Simulation summary

InAl6 [C2/m, no. 12] was studied in PBEsol, where its shortest interatomic distance equals 2.822 Å.
Experimentally, bulk InGaZnO4 (R-3m) has a band gap of 3.27 eV (powder, optical gap). the (11-20) InGaZnO4 surface [R3m, no. 160] (4.9 Å film) was studied in HSE06+D3(BJ) (remark: doubtful: the cells may differ in a second way, such as a distortion that only some of them made, so their differences needn't come from the stated change), where its calculated energy band gap equals 2.63 eV.